DFT results

Si2GeO6 [C222, no. 21], (001) in-plane biaxial strain of +2% by PBE -> theoretical direct band gap 4.499 eV
Cd2HgTe3 [I-4m2, no. 119], (001) in-plane biaxial strain of -2.4% by HSE06@PBE (remark: doubtful: the k-mesh, or the interpolation on it, may be too coarse) -> theoretical direct band gap 0.913 eV
Mo2Se3Te [Pmm2, no. 25], (010) in-plane biaxial strain of -0.75% by GLLB-SC -> theoretical direct band gap 1.134 eV; vs measured: Mo2Se3Te (alloy, P63/mmc): optical gap = 1.42 eV (1 layer, photoluminescence peak)
Hf3ZrO8 [P-4m2, no. 115], (110) in-plane biaxial strain of +1.6% by HSE06@PBE -> theoretical direct band gap 6.398 eV